Fe₂CoAl (No. 216), double counting: fixed, bands: r2scan, kelvin: 600 / r²SCAN+DMFT at 600 K with a fixed double counting / sensitivity of the electrical resistivity to a factor-of-ten decrease in the assumed scattering rate 1 % / paramagnetic-state power factor at 600 K from dynamical mean-field theory 1.4 μW/(cm K²) / κel (DMFT, PM phase, T = 600 K) 7.4 W m⁻¹ K⁻¹
CaV₂O₆ (No. 60) / r²SCAN's bands fitted to HSE06's (with spin-orbit coupling) / energy gap Eg of the band structure used, at the HSE06+SOC level 3.83 eV
Zn₂TaN₃ (No. 36) / HSE / theoretical direct gap Eg^dir 3.67 eV / theoretical energy gap including spin-orbit interaction 3.58 eV / mass per unit volume 7.71 g/cm³ / ΔE vs. competing phases -66 meV atom⁻¹ [measured: Zn2TaN3 (alloy, P63mc): band gap 2.4 eV (film, UV-Vis absorption)]
MoAlSi (No. 153) / r²SCAN / ρph(300 K) along the best-conducting direction (r2SCAN) 28.45 μΩ cm / ratio of the largest to the smallest principal resistivity calculated with r2SCAN 2.45 / ρph(77 K) from Ziman's formula with r2SCAN 4.32 μΩ cm / r2SCAN relative temperature coefficient of the electron-phonon resistivity, d(ln ρ)/dT, at room temperature 0.404 % per K / Drude momentum relaxation time at room temperature calculated with r²SCAN 11.5 fs / ħω_p (r²SCAN) 3.00 eV